We ran r2SCAN+rVV10 on Hf4Mn [I4/m] and found that its V/N is 19.4 Å³ per atom.
When BaPbI [R-3m] is calculated with rev-vdW-DF2, the V/N is 45.4 Å³ per atom.
When LiNbSO6 [R3] is calculated with PET-OMat-S (machine-learned potential), the V/N is 9.9 Å³ per atom.
When BaCa3H4N4 [I4mm] is calculated with PBEsol+D3, the V/N is 12.7 Å³ per atom.
We ran r2SCAN+D3(BJ)-ATM on Rb2PdCdHgCl8 [Cm] and found that its V/N is 26.7 Å³ per atom.
We ran DFT-r2SCAN on In2Al2PBi3 [R3m] and found that its V/N is 32.0 Å³ per atom.
When ZrAuAl [F-43m] is calculated with PET-OMAD-S (machine-learned potential), the V/N is 20.4 Å³ per atom.
We ran Stillinger-Weber (force field) on Hg7Se6Te [R3m] (at 2 GPa) and found that its V/N is 27.8 Å³ per atom.
We ran PET-OMAD-S (machine-learned potential) on Mg4Cd2TeSe5 [P1] and found that its V/N is 27.9 Å³ per atom.
We ran Stillinger-Weber (force field) on ordered Cd0.6Hg0.4S [R3m] and found that its V/N is 25.0 Å³ per atom.
We ran MEAM (force field) on MnNi7 [Fm-3m] (-1.5% biaxial strain in the (001) plane) and found that its V/N is 11.0 Å³ per atom.
When RbAuI2 [P6_3/mmc] is calculated with PET-OMAD-S (machine-learned potential), the V/N is 60.1 Å³ per atom.
When La2Co2I [P-6m2] is calculated with MACE-MPA-0 (machine-learned potential), the V/N is 26.0 Å³ per atom.
In experiments on unstrained GaAs (F-43m), the volume is 22.59 Å³/atom (diffraction). When wurtzite gallium monoarsenide [P6_3mc] (-1.5% biaxial strain in the (11-20) plane) is calculated with r2SCAN+D3(BJ)-ATM, the V/N is 22.0 Å³ per atom.
We ran SevenNet-0 (machine-learned potential) on HfCrSi2C4 [P3m1] and found that its V/N is 11.6 Å³ per atom.
We ran DFT (LDA) on Sc3Pt2In [P4/mmm] and found that its V/N is 18.3 Å³ per atom.